With r²SCAN+SOC, we obtain for NbW3CN3 (Amm2, no. 38) a volume of 10.4 Å³ per atom. With DFT (LDA), we obtain for CsAlBiH (P3m1, no. 156) a volume of 28.0 Å³ per atom. With PET-OMat-S (machine-learned potential), we obtain for Ge5S4Te (R-3m) a bulk modulus of 57 GPa. Calculations on LaAlSn (P-6m2, no. 187) with vdW-DF3-opt1 yield a density of states within about 0.2 eV of the Fermi level of 0.226 states/eV per atom. Calculations on Ga4BSb5 (I-4) with DFT-r2SCAN yield a volume of 26.3 Å³ per atom. Calculations on LiCuGa2Se4 (I-42m, no. 121) (+1% uniaxial strain along [100], other dimensions held) with DFT-HSE06 yield a computed band gap of 1.54 eV. Calculations on AlB4N5 (I-4m2, no. 119) (at 10 GPa) with vdW-DF-cx yield a computed band gap of 3.26 eV. Calculations on Sc6YN7 (I4/mmm, no. 139) with PET-OMAD-S (machine-learned potential) (remark: without LO-TO splitting) yield a top optical phonon of 629 cm⁻¹. Calculations on GaAlSb2 (R3m, no. 160) with HSE12s (remark: without LO-TO splitting) yield a top optical phonon of 334 cm⁻¹. Calculations on Zr2CoIr3In2 (C222, no. 21) (+2% biaxial strain in the (010) plane) with HSEsol yield a volume of 16.5 Å³ per atom. Calculations on Mg2CdZn2S5 (I-4m2, no. 119) with DFT (LDA) yield a lowest optical phonon at the zone centre (negative if imaginary) of 41.37 cm⁻¹. Calculations on Cr4Ru (I4/m, no. 87) (-2% biaxial strain in the (001) plane) with DFT-PBEsol yield a lowest optical phonon at the zone centre (negative if imaginary) of 170.8 cm⁻¹. Calculations on Sr4Ga6O12Te (I-43m, no. 217) (on the lattice of Sr4Al6O12Te) with MACE-MPA-0 (machine-learned potential) (remark: without LO-TO splitting) yield a top optical phonon of 795 cm⁻¹. Calculations on ZrTiMoPd (F-43m, no. 216) with DFT (LDA) yield an energy of formation of -0.38 eV per atom. With DFT-r2SCAN, we obtain for Na2TaBiO6 (R3, no. 146) (+1.6% biaxial strain in the (10-10) plane) an energy relative to the unstrained cell of 5.083 meV/atom and a mean in-plane stress, positive in tension of 4.044 GPa. With DFT-PBEsol, we obtain for Mn2FeC6As6 (P-31m, no. 162) (remark: without LO-TO splitting) a top optical phonon of 1082 cm⁻¹. With SevenNet-0 (machine-learned potential), we obtain for HfNiBi (F-43m) a lowest optical phonon at the zone centre (negative if imaginary) of 119.8 cm⁻¹. Calculations on SrMgBiH (P4/nmm) with SevenNet-l3i5 (machine-learned potential) yield a bulk modulus of 27 GPa. With DFT-PBEsol, we obtain for α-cristobalite GeO2 (P41212) (-1% biaxial strain in the (100) plane) a volume of 14.6 Å³ per atom. In the lab, unstrained GeO2 (P42/mnm) shows a volume of 9.21 Å³/atom (diffraction). With DFT-PBEsol, we obtain for Ti2ZrNi (P4/mmm, no. 123) an elastic Debye temperature of 392.8 K. With DFT-PBEsol, we obtain for In2BAlSb4 (Pm, no. 6) a lowest optical phonon at the zone centre (negative if imaginary) of 17.90 cm⁻¹. Calculations on ScRhNiLi (F-43m, no. 216) (on the lattice of ScRhNiZn) with DFT-PBEsol yield a lowest optical phonon at the zone centre (negative if imaginary) of 146.4 cm⁻¹. With MACE-MPA-0 (machine-learned potential), we obtain for Li2CdSnTe4 (I-42m) an energy of formation of -0.58 eV per atom. Calculations on La2CuSi (Fm-3m) with r²SCAN+D3(BJ) yield a volume of 24.5 Å³ per atom.